Computed values

PET-OMat-S (machine-learned potential) run on cubic K2SnCl6 (Fm-3m), -1% uniaxial strain along [111] finished: average volume per atom = 29.8 Å3/atom [experimental value: unstrained K2SnCl6 (Fm-3m): volume = 27.64 Å³/atom (diffraction)]
PBEsol run on hexagonal BiFe3GaY (#187), +3% uniaxial strain along [1-100] finished: mean transverse normal strain = -0.690 %
GFN1-xTB (tight binding) run on fcc Ti finished: K0 = 152 GPa [experimental value: Ti (α, P63/mmc): bulk modulus = 108.4 GPa]
rigid-ion Morse (force field) run on O3SiZn ilmenite, -1.5% uniaxial strain along [1-100] finished: strain energy = 1.607 meV/atom, uniaxial tensile stress (negative in compression) = -4.020 GPa
MACE-MPA-0 (machine-learned potential) run on tetragonal CsO2 (#139), at 6 GPa finished: frequency of the lowest Γ-point optical mode (negative values denote imaginary frequencies) = 154.6 cm^-1
r2SCAN run on NbV (Cmmm), +2.25% shear strain between [100] and [001] finished: electronic density of states near the Fermi level (within about 0.2 eV) = 1.506 states/eV per atom, ⟨vF⟩ = 4.167 10⁵ m/s, strain energy = 0.072 meV/atom, shear stress τ = 0.069 GPa
PBE run on CdNiO2 (Fd-3m) (remark: doubtful) finished: electronic density of states near the Fermi level (within about 0.4 eV) = 0.177 states/eV per atom, spin polarisation near the Fermi level = -36.77 %
LDA run on Ga5AlAs6 (R3) (remark: doubtful: the gap is so narrow that the bands may be crossed or inverted) finished: calculated band gap = 0.12 eV
MACE-MPA-0 (machine-learned potential) run on trigonal ordered In0.75Ga0.25N (#156) finished: formation energy = -0.06 eV atom⁻¹
PBE run on TaNbN2 (P-3m1) finished: electronic density of states near the Fermi level (within about 0.2 eV) = 0.207 states/eV per atom
PBE+D3(BJ) run on TaPtS4 (P2/m) finished: electronic density of states near the Fermi level (within about 0.2 eV) = 0.589 states/eV per atom
r2SCAN run on tetragonal Al2LaO6Y (#121) finished: effective mass of electrons = 0.62 m_0
PBEsol run on tetragonal H4PtRb2 (#139) finished: average volume per atom = 20.2 Å3/atom
PBE+D3 run on monoclinic AlAs3GaIn (#8) finished: formation energy = -0.36 eV atom⁻¹
r2SCAN run on hexagonal ordered W0.5Mo0.5Rh3 (#187) finished: electronic density of states near the Fermi level (within about 0.2 eV) = 0.785 states/eV per atom
HSE06+D3(BJ) run on tetragonal ordered Ba0.5Ca0.5HfO3 (#123) finished: calculated lowest direct bandgap = 5.515 eV
PBEsol run on monoclinic ordered MgS0.5Se0.5 (#8) finished: calculated lowest direct bandgap = 2.728 eV
HSE06 run on tetragonal BaHfO6Sc2 (#123), on the lattice of BaAl2HfO6 finished: calculated lowest direct bandgap = 2.936 eV
LDA (VWN) run on cubic FeOs2Sn (#225) finished: net magnetization = 0.86 μB per atom
PBE run on Ge2HfZrO6 (P4mm) finished: calculated band gap = 1.46 eV
PET-OMAD-S (machine-learned potential) run on tetragonal Se2SnZn (#140) (remark: doubtful) finished: shear modulus (VRH average) = 8.41 GPa, Hill-averaged Young's modulus = 24.17 GPa, ω_max(Γ) of the simulation cell = 119.0 cm^-1, ν_VRH = 0.437
r2SCAN run on tetragonal ordered Hf0.75Zr0.25O2 (#111), -2.4% biaxial strain in the (001) plane finished: strain energy = 26.14 meV/atom, ⟨σ∥⟩ (tension positive) = -15.94 GPa
HSE06 run on cubic O3SrTi, +1% biaxial strain in the (001) plane finished: calculated band gap = 3.13 eV [experimental value: unstrained O3SrTi (Pm-3m): band gap = 3.2 eV (298 K)]
MACE-MPA-0 (machine-learned potential) run on Hf4S5Se3 (Cm) finished: average volume per atom = 24.5 Å3/atom